Calculated properties

## Sr2AgInO4 (P4/mmm)
MS2 results
remark: doubtful: it includes the strain energy of another functional's geometry
E_f: -1.91 eV atom⁻¹

## beta-tridymite SiO2, +1% biaxial strain in the (0001) plane
CHGNet 0.3.0 (machine-learned potential) results
cell volume per atom: 17.5 Å^3/atom
measured: unstrained SiO2 (P63/mmc): volume 15.23 Å³/atom (diffraction)

## LiBi (P4/mmm)
PBE results
remark: doubtful
DOS within ~0.2 eV of EF: 0.320 states/eV per atom

## Y4Sc2InGaN8 (Cm), -3.6% biaxial strain in the (001) plane
PBEsol results
cell length a: 20.99 Å
cell length b: 3.185 Å
c-axis lattice parameter: 5.869 Å
density: 6.321 g/cm^3
mean nearest-neighbor separation: 2.230 Å
shortest Ga–neighbor distance in the first coordination shell: 2.150 Å

## Ni4TiSiO8 (F-43m), +1.6% uniaxial strain along [001], other dimensions held
PBEsol results
max. atomic spin moment ms: 1.517 Bohr magnetons
strain energy: 2.282 meV per atom
σ_uniaxial (tensile > 0): 4.687 GPa

## Si-II
PET-OMAD-S (machine-learned potential) results
G_VRH: 46.27 GPa
Hill-averaged Young's modulus: 122.0 GPa
relative total energy (Cmcm phase taken as zero): 93.67 meV per atom
Poisson's ratio (Voigt–Reuss–Hill average): 0.318
polycrystalline P-wave velocity: 7.476 km/s
transverse elastic wave velocity in the polycrystal: 3.863 km/s
measured: Si (Fd-3m): shear modulus 66.5 GPa, longitudinal speed of sound 9 km/s (anisotropic); Si (cubic, Fd-3m): Poisson's ratio 0.28, transverse speed of sound 5.344 km/s (0 K); Si (phase not stated): Young's modulus 160 GPa (polycrystal, microscale structure)

## Zn2SnGeN4 (Pc), +2% uniaxial strain along [100]
HSE06@PBE results
calculated E_gap: 1.93 eV

## Ba2SbNbS6 (P-3m1)
PBEsol results
cell volume per atom: 25.8 Å^3/atom

## YTaAg3Ga3 (P-4m2), +1.5% biaxial strain in the (110) plane, other dimensions held
PBE results
remark: doubtful
DOS within ~0.2 eV of EF: 0.512 states/eV per atom

## Sn2ZnO3 (C2/m)
LAK results
hole effective mass (harmonic mean over directions): 1.051 mₑ

## MnFe2PdNi8 (Pmmm)
r²SCAN results
magnetization M: 1.30 Bohr magnetons per atom

## NiGaZn2 (P4/mmm), +0.5% biaxial strain in the (001) plane
PBEsol results
remark: doubtful
Fermi-surface average of vF: 6.793 10⁵ m/s

## Al2NP (R3m), -1.5% uniaxial strain along [0001]
PBE results
cell volume per atom: 15.2 Å^3/atom

## TiWAl4 (Amm2)
PBE results
E_f: -0.21 eV atom⁻¹

## Ba2ZrSnO6 (Fm-3m), +1.5% uniaxial strain along [111]
optB88-vdW results
CBM effective mass: 0.45 mₑ

## CdMnSSe (P3m1), spins alternating (10-11) planes
vdW-DF-C09 results
magnetization M: 0.00 Bohr magnetons per atom

## Ir2PtNiSi4 (Pm)
PET-OMat-S (machine-learned potential) results
G_VRH: 81.61 GPa
Hill-averaged Young's modulus: 213.9 GPa

## Co2Al5 (P6_3/mmc), +0.8% biaxial strain in the (0001) plane
PBE results
DOS within ~0.4 eV of EF: 0.281 states/eV per atom

## WMoAl10 (P312), -0.5% uniaxial strain along [11-20]
EAM (force field) results
cell volume per atom: 17.0 Å^3/atom

## HfTi3Si4 (Pm), +1% biaxial strain in the (001) plane
PET-OMat-S (machine-learned potential) results
cell volume per atom: 15.7 Å^3/atom

## Ta2O5 (Pmmn)
CHGNet 0.3.0+D3(BJ) (machine-learned potential) results
cell volume per atom: 14.0 Å^3/atom
measured: Ta2O5 (Pmmm): volume 12.73 Å³/atom (diffraction)

## MoCr3O8 (Cmmm), at 3 GPa
PBEsol results
DOS within ~0.4 eV of EF: 0.364 states/eV per atom
spin polarization near EF: 74.75 %
max. atomic spin moment ms: 2.497 Bohr magnetons

## AlN, -0.75% biaxial strain in the (0001) plane
PBE results
cell length a: 3.105 Å
c-axis lattice parameter: 5.037 Å
density: 3.237 g/cm^3
mean nearest-neighbor separation: 1.893 Å
shortest Al–neighbor distance in the first coordination shell: 1.893 Å
maximum distance from Al to its first-shell neighbors: 1.911 Å
measured: unstrained AlN (2H, P63mc): a = 3.11, c = 4.98 Å; unstrained AlN (wurtzite, P63mc): density 3.3 g/cm³ (298 K)

## AuAsF4 (Cmmm)
PBEsol results
CBM effective mass: 0.65 mₑ

## tetrataenite (NiFe), +1.5% uniaxial strain along [001], other dimensions held
PBE results
mean nearest-neighbor separation: 2.516 Å
shortest Fe–neighbor distance in the first coordination shell: 2.516 Å
maximum distance from Fe to its first-shell neighbors: 2.540 Å

## Ge3Si (R3m)
r²SCAN results
cell length a: 3.966 Å
c-axis lattice parameter: 19.43 Å
density: 4.630 g/cm^3
mean nearest-neighbor separation: 2.414 Å

## La2Mn2O3Se2 (I4/mmm), -3% uniaxial strain along [100]
r²SCAN results
cell volume per atom: 17.8 Å^3/atom

## Ba2TiTaO6 (P4/mmm), -2% biaxial strain in the (110) plane
MACE-MPA-0 (machine-learned potential) results
strain energy: 10.80 meV per atom
average in-plane stress (σxx + σyy)/2 (tensile > 0): -6.582 GPa

## 6H-ZnS (P63mc), -0.8% biaxial strain in the (0001) plane
PET-OMat-S (machine-learned potential) results
cell volume per atom: 20.0 Å^3/atom
measured: unstrained ZnS (8-layer polytype, P63mc): volume 19.71 Å³/atom (diffraction)

## PdP2 (C2/c)
PET-OMat-S (machine-learned potential) results
E_f: -0.45 eV atom⁻¹

## rocksalt NaBr, at 3 GPa
PBEsol results
hole effective mass (harmonic mean over directions): 0.854 mₑ

## Ga2Al3As5 (I-4m2), +1.6% biaxial strain in the (001) plane, other dimensions held
PBE results
remark: doubtful
mean clamped-ion dielectric constant: 12.14
mean long-wavelength refractive index: 3.484